Calculated properties

Ca2MgO3 (space group No. 164)
functional: rigid-ion Morse (force field)
elastic constant C44: 86.53 GPa
Poisson's ratio (Hill average): 0.290
longitudinal speed of sound in a polycrystal: 7.899 km/s
transverse speed of sound in a polycrystal: 4.293 km/s
elastic Debye temperature: 618.8 K

YSc5AlN7 (space group R3m), -2% uniaxial strain along [1-100]
functional: MACE-MPA-0 (machine-learned potential)
energy relative to the unstrained cell: 5.026 meV/atom
uniaxial stress, positive in tension: -7.074 GPa

Li2TlCl3 (space group Immm)
functional: PET-MAD-S 1.6 (machine-learned potential)
formation energy: -1.78 eV/atom

ordered LaZnGe0.5Sn0.5 (space group No. 38)
functional: HSE12s
volume: 25.0 Å³/atom

Ca5NbO6 (space group No. 12), +1.2% uniaxial strain along [100]
functional: HSE
energy relative to the unstrained cell: 1.189 meV/atom
uniaxial stress, positive in tension: 2.458 GPa

ordered BaTe0.75S0.25 (space group No. 221)
functional: PET-OMAD-S+D3(BJ) (machine-learned potential)
formation energy: -1.82 eV/atom

WMo2 (space group No. 2)
functional: DFT-LDA
density of states within about 0.2 eV of the Fermi level: 0.591 states/eV per atom

La4Ni3Ir (space group No. 6)
functional: r²SCAN
volume: 27.1 Å³/atom

Ge3N2 (space group No. 166)
functional: PET-OMat-S (machine-learned potential)
remark: without LO-TO splitting
highest zone-center phonon: 518 cm-1

Bi2O2Se (bismuth oxyselenide) (space group No. 71)
functional: TPSSh
computed band gap: 1.35 eV

TlCdRhCl6 (space group No. 149), +1% biaxial strain in the (10-10) plane
functional: GGA-PBEsol
lowest optical phonon at the zone centre (negative if imaginary): 28.12 cm⁻¹

CaInP (space group No. 156)
functional: PBEsol on HSE06 bands+SOC
electron mobility at 300 K (mean over directions): 160.8 cm²/(V s)
electron mobility at 300 K (in the basal plane): 157.9 cm²/(V s)
electron mobility at 300 K (along c): 166.5 cm²/(V s)
hole mobility at 300 K (mean over directions): 159.0 cm²/(V s)
hole mobility at 300 K (in the basal plane): 66.32 cm²/(V s)
hole mobility at 300 K (along c): 344.4 cm²/(V s)

In3Al2Ga2SbAs6 (space group No. 8)
functional: evGW@r2SCAN
computed band gap: 0.97 eV

NaLaIn2Br6 (space group No. 146)
functional: LAK
remark: doubtful
hole mass (harmonic mean over directions): 3.807 m_e

TiNiSi4 (space group No. 123)
functional: SCAN+rVV10
density of states within about 0.2 eV of the Fermi level: 0.348 states/eV per atom

Pd5In2Cu (space group No. 139)
functional: r2SCAN+SOC
volume: 15.6 Å³/atom

Pd (palladium), -0.8% biaxial strain in the (110) plane
functional: HSE
computed band gap: 0.00 eV
expt.: unstrained Pd (Fm-3m): band gap 0 eV (a metal, no gap)

B2 titanium aluminide
functional: EAM (force field)
energy relative to the P4/mmm structure: 117.8 meV/atom

ordered Cd0.5Hg0.25Zn0.25Se (space group No. 25)
functional: HSE
lattice constant a: 4.260 Å
lattice constant b: 8.538 Å
lattice constant c: 6.054 Å
density: 6.083 g/cm³
mean distance to the nearest neighbour: 2.569 Å
mean distance from Se to its 4 nearest neighbours: 2.617 Å

TiTa2Sb (space group P42/mmc), on the lattice of TiV2Sb
functional: r²SCAN
mean distance to the nearest neighbour: 2.567 Å
mean distance from the Ta site to its 14 nearest neighbours: 2.906 Å

Sc4As3N (space group No. 221)
functional: r²SCAN
density: 4.689 g/cm³
mean distance to the nearest neighbour: 2.646 Å
lattice constant a: 5.292 Å
mean distance from N to its 6 nearest neighbours: 2.646 Å
mean distance from As to its 6 nearest neighbours: 2.646 Å

ordered Ga0.5Al1.5NAs (space group No. 8)
functional: MACE-MPA-0 (machine-learned potential)
remark: doubtful: it relaxed to a cell whose proportions differ from the given one's by over 8%; without LO-TO splitting
highest zone-center phonon: 512 cm-1

ferroelectric lithium niobate, +1% biaxial strain in the (0001) plane
functional: GGA-PBEsol
volume: 10.7 Å³/atom
expt.: unstrained LiNbO3 (R3c): volume 10.63 Å³/atom (293 K, diffraction)

ZrNb3C2N2 (space group No. 123)
functional: r²SCAN
density: 7.710 g/cm³
mean distance to the nearest neighbour: 2.240 Å
lattice constant a: 4.504 Å
lattice constant c: 4.479 Å
mean distance from the Zr site to its 6 nearest neighbours: 2.248 Å